First-principles data

When Sr2CN2Cl2 (C2/m) is measured, a = 9.623, b = 4.251, c = 7.25 Å (single crystal, single-crystal structure determination, on the paper's own axes). DFT-PBEsol gives Sr2CN2Cl2 [C2/m] an a-axis lattice constant of 9.589 angstrom, a unit-cell edge length b of 4.224 angstrom, a c-axis lattice parameter of 7.180 angstrom, a calculated density of 3.301 g/cc, a ⟨d$_{NN}$⟩ of 2.119 angstrom and a β angle of the conventional unit cell of 98.21 °. DFT-r2SCAN predicts that the $\mathrm{Cd_{Na}}$ defect in NaSrIn$_3$P$_4$ [#215] (1 out of 4) has an a-axis lattice constant of 6.322 angstrom, a mean dopant-site bond length (CN = 4) of 2.539 angstrom and a volume change per atom of 1.354 %. DFT-PBE gives the $\mathrm{Al_{Li}}$ defect in LiAuCu [#74] (doped with 8.33% aluminum) an a-axis lattice constant of 4.903 angstrom, a unit-cell edge length b of 5.544 angstrom, a c-axis lattice parameter of 7.217 angstrom, a mean dopant-site bond length (CN = 16) of 3.071 angstrom and a volume change per atom of -0.276 %. DFT-r2SCAN predicts that Ti$_2$AlN$_3$ [#2] has an a-axis lattice constant of 4.170 angstrom, a unit-cell edge length b of 5.130 angstrom and a c-axis lattice parameter of 5.921 angstrom. Measurements on InAs (zincblende, F-43m) find a density of 5.667 g/cm³. DFT-PBEsol gives rocksalt indium arsenide an a-axis lattice constant of 5.651 angstrom, a calculated density of 6.985 g/cc, a ⟨d$_{NN}$⟩ of 2.825 angstrom and an average distance from As to its 6 nearest neighbors of 2.825 angstrom. DFT-r2SCAN predicts that MgCd2Zn3O6 [Cm] has an a-axis lattice constant of 12.38 angstrom, a unit-cell edge length b of 3.339 angstrom and a c-axis lattice parameter of 7.937 angstrom. DFT-PBEsol predicts that K substituting for Rb in RbLuF4 [R-3m] (1 in 4) has an a-axis lattice constant of 3.887 angstrom, a c-axis lattice parameter of 21.47 angstrom, a mean dopant-site bond length (CN = 6) of 2.631 angstrom and a volume change per atom of -1.506 %. DFT-PBE predicts that the $\mathrm{Fe_{Cu}}$ defect in Au$_2$Cu [#164] (1 out of 9) has an a-axis lattice constant of 2.904 angstrom, a c-axis lattice parameter of 6.687 angstrom, a mean dopant-site bond length (CN = 12) of 2.792 angstrom and a volume change per atom of 0.210 %. DFT-PBE predicts that C substituting for N (site 1 of 4) in GaAl3N4 [Pm] (1 in 16) has an a-axis lattice constant of 5.081 angstrom, a unit-cell edge length b of 3.172 angstrom, a c-axis lattice parameter of 5.474 angstrom, a mean dopant-site bond length (CN = 4) of 1.977 angstrom and a volume change per atom of 1.058 %. DFT (LDA) predicts that FeCoNi$_2$B$_4$ [#6] has an a-axis lattice constant of 3.854 angstrom, a unit-cell edge length b of 2.977 angstrom and a c-axis lattice parameter of 5.226 angstrom. PBE+D3(BJ) gives ordered Sb$_2$Se$_{1.25}$S$_{1.75}$ [#6] an a-axis lattice constant of 11.04 angstrom, a unit-cell edge length b of 3.897 angstrom, a c-axis lattice parameter of 11.48 angstrom, a calculated density of 5.357 g/cc, a ⟨d$_{NN}$⟩ of 2.587 angstrom and a β angle of the conventional unit cell of 90.45 °. DFT-PBE predicts that InGaAlBSb4 [Cm] has an a-axis lattice constant of 16.09 angstrom, a unit-cell edge length b of 4.274 angstrom, a c-axis lattice parameter of 7.442 angstrom, a calculated density of 5.190 g/cc, a ⟨d$_{NN}$⟩ of 2.527 angstrom and a β angle of the conventional unit cell of 117.5 °.